Computed values

PBE run on AlSc2N3 (P-3m1, #164) finished: lattice constant a = 3.102 Å, lattice constant c = 7.544 Å, theoretical density = 4.197 g/cm³, mean nearest-neighbor separation = 2.172 Å, mean nearest-neighbour (NN) distance of aluminum for a coordination number of 6 = 2.120 Å
PBE run on CuPt-ordered In0.5Ga0.5Sb (R3m, #160) finished: lattice constant a = 4.543 Å, lattice constant c = 22.35 Å
r2SCAN run on Cd3SeS2 (Cmc2_1, #36), Al-for-Cd substitution (next to 2 S and 2 Se), with 16.7% aluminum finished: lattice constant a = 12.60 Å, unit-cell parameter b = 7.319 Å, lattice constant c = 6.839 Å, ⟨dNN⟩ (dopant site, 4-fold coordination) = 2.351 Å, ΔV_atom/V_atom = -1.107 %
PBE run on BiSb3Se2Te4 (Pm, #6) finished: lattice constant a = 7.395 Å, unit-cell parameter b = 4.272 Å, lattice constant c = 10.86 Å, theoretical density = 6.141 g/cm³, mean nearest-neighbor separation = 2.931 Å, angle between the a and c axes of the conventional cell = 101.5 deg
r2SCAN run on Ge5HfN8 (I-4, #82), Sb-for-Ge substitution (site 2 of 2), 1 of 10 replaced finished: lattice constant a = 7.048 Å, lattice constant c = 6.953 Å, ⟨dNN⟩ (dopant site, 4-fold coordination) = 2.133 Å, ΔV_atom/V_atom = 3.001 %
PBE run on InCuPI (I2_12_12_1, #24), Zn-for-Cu substitution, with 25% zinc finished: lattice constant a = 5.892 Å, unit-cell parameter b = 6.161 Å, lattice constant c = 12.77 Å, ⟨dNN⟩ (dopant site, 2-fold coordination) = 2.341 Å, ΔV_atom/V_atom = 3.058 %
PBEsol run on indium arsenide (P3m1, #156), Fe-for-In substitution, 1 of 18 replaced finished: lattice constant a = 4.273 Å, lattice constant c = 7.024 Å, ⟨dNN⟩ (dopant site, 4-fold coordination) = 2.401 Å, ΔV_atom/V_atom = -1.643 %
PBE run on IrMoTi2Si4 (Pm, #6) finished: lattice constant a = 4.841 Å, unit-cell parameter b = 3.853 Å, lattice constant c = 6.200 Å
r2SCAN run on ordered Mg0.5Cd0.5SnO3 (R3, #146), vanadium-for-Sn substitution (site 1 of 2), 1 of 8 replaced finished: lattice constant a = 5.353 Å, lattice constant c = 14.39 Å, ⟨dNN⟩ (dopant site, 6-fold coordination) = 1.973 Å, ΔV_atom/V_atom = -1.454 %
PBE run on Li2NaPS4 (I-4, #82), Se-for-S substitution, 1 of 16 replaced finished: lattice constant a = 5.691 Å, lattice constant c = 11.08 Å, average distance from the dopant site to its nearest neighbor = 2.229 Å, ΔV_atom/V_atom = 1.028 %
PBE run on ordered Cd0.4Zn0.6S (Cm, #8) finished: lattice constant a = 6.880 Å, unit-cell parameter b = 3.972 Å, lattice constant c = 16.59 Å
PBEsol run on Fe2MnSi (Fm-3m, #225) finished: lattice constant a = 5.521 Å [measured: a = 5.59 Å (diffraction)]
PBEsol run on TaNbVN3 (P3m1) finished: lattice constant a = 2.873 Å, lattice constant c = 8.355 Å
PBE+D3(BJ) run on ordered In0.5Ga0.5Se0.75Te0.25 (P3m1, #156), Sb-for-Te substitution, 1 of 4 replaced finished: lattice constant a = 3.976 Å, lattice constant c = 16.51 Å, ⟨dNN⟩ (dopant site, 3-fold coordination) = 2.634 Å, ΔV_atom/V_atom = -0.901 %
PBE+D3(BJ) run on ordered MoS1.75Se0.25 (P3m1, #156), Br-for-S substitution (site 5 of 7), with 3.57% bromine finished: lattice constant a = 3.168 Å, lattice constant c = 24.41 Å, ⟨dNN⟩ (dopant site, 3-fold coordination) = 2.637 Å, ΔV_atom/V_atom = 0.712 %
PBEsol run on Ga4Sr (I4/mmm, #139), Cd-for-Ga substitution (4-fold site), with 5% cadmium finished: lattice constant a = 4.402 Å, lattice constant c = 10.71 Å, ⟨dNN⟩ (dopant site, 4-fold coordination) = 2.697 Å, ΔV_atom/V_atom = 0.916 %
PBE run on SnHfZn2O6 (R3, #146) finished: lattice constant a = 5.337 Å, lattice constant c = 14.37 Å
PBEsol run on Al5YN6 (P3m1, #156) finished: lattice constant a = 3.199 Å, lattice constant c = 15.60 Å
PBEsol run on hcp lutetium finished: lattice constant a = 3.446 Å, lattice constant c = 5.353 Å, theoretical density = 10.56 g/cm³, mean nearest-neighbor separation = 3.335 Å, shortest nearest-neighbor distance = 3.335 Å [measured: a = 3.505, c = 5.549 Å (hcp, 297 K), density 9.835 g/cm³ (given as specific gravity)]
PBE run on ordered In0.75Al0.25P0.5As0.5 (R3m, #160), Ge-for-As substitution (next to 3 Al and 1 In), with 25% germanium finished: lattice constant a = 4.213 Å, lattice constant c = 41.53 Å, ⟨dNN⟩ (dopant site, 4-fold coordination) = 2.594 Å, ΔV_atom/V_atom = 0.631 %
PBEsol run on ordered Rb0.5K0.5AlF4 (Cmmm, #65), Ga-for-Al substitution, 1 of 4 replaced finished: lattice constant a = 7.261 Å, unit-cell parameter b = 7.263 Å, lattice constant c = 6.253 Å, ⟨dNN⟩ (dopant site, 6-fold coordination) = 1.888 Å, ΔV_atom/V_atom = 1.947 %
PBEsol run on Ni3Fe2 (C2/m, #12) finished: lattice constant a = 8.198 Å, unit-cell parameter b = 2.472 Å, lattice constant c = 6.069 Å, theoretical density = 8.917 g/cm³, mean nearest-neighbor separation = 2.448 Å, angle between the a and c axes of the conventional cell = 119.4 deg
PBEsol run on NbBiZn2N4 (Pm, #6), ε_biaxial = -0.75%, strain plane (010) in the ordered-cell basis finished: lattice constant a = 5.290 Å, unit-cell parameter b = 3.196 Å, lattice constant c = 6.142 Å
r2SCAN run on ordered BaZr0.5Ti0.5O3 (Fm-3m, #225) finished: lattice constant a = 8.196 Å
PBEsol run on ordered In0.375Al0.625P (Cm, #8) finished: lattice constant a = 26.02 Å, unit-cell parameter b = 3.973 Å, lattice constant c = 6.881 Å
PBE run on IGZO (R3m, #160), Sn-for-Ga substitution, 1 of 4 replaced finished: lattice constant a = 3.407 Å, lattice constant c = 26.38 Å, ⟨dNN⟩ (dopant site, 5-fold coordination) = 2.059 Å, ΔV_atom/V_atom = 3.704 %
r2SCAN run on BaTe2O6 (P21/m), K substituting for Ba, 1 in 4 finished: lattice constant a = 5.587 Å, unit-cell parameter b = 7.332 Å, lattice constant c = 7.118 Å, ⟨dNN⟩ (dopant site, 10-fold coordination) = 3.056 Å, ΔV_atom/V_atom = 0.959 %
PBEsol run on Hf2Ta3C5 (Immm) finished: lattice constant a = 3.182 Å, unit-cell parameter b = 4.503 Å, lattice constant c = 15.91 Å, theoretical density = 13.98 g/cm³, mean nearest-neighbor separation = 2.232 Å, shortest nearest-neighbor distance = 2.220 Å
r2SCAN run on FeB-type hafnium monosilicide, Nb-for-Hf substitution, with 12.5% niobium finished: lattice constant a = 6.823 Å, unit-cell parameter b = 3.765 Å, lattice constant c = 5.202 Å, ⟨dNN⟩ (dopant site, 7-fold coordination) = 2.715 Å, ΔV_atom/V_atom = -1.296 %
r2SCAN run on ZrNb2CN2 (C2/m) finished: lattice constant a = 5.533 Å, unit-cell parameter b = 9.500 Å, lattice constant c = 3.202 Å, theoretical density = 7.669 g/cm³, mean nearest-neighbor separation = 2.212 Å, mean nearest-neighbour (NN) distance of zirconium for a coordination number of 6 = 2.271 Å
PBE+D3(BJ) run on NbWSe2Te2 (P3m1) finished: lattice constant a = 3.455 Å, lattice constant c = 13.10 Å
PBEsol run on PtRu2 (R32, #155), Ni-for-Pt substitution, with 25% nickel finished: lattice constant a = 4.669 Å, lattice constant c = 12.89 Å, ⟨dNN⟩ (dopant site, 12-fold coordination) = 2.650 Å, ΔV_atom/V_atom = -2.496 %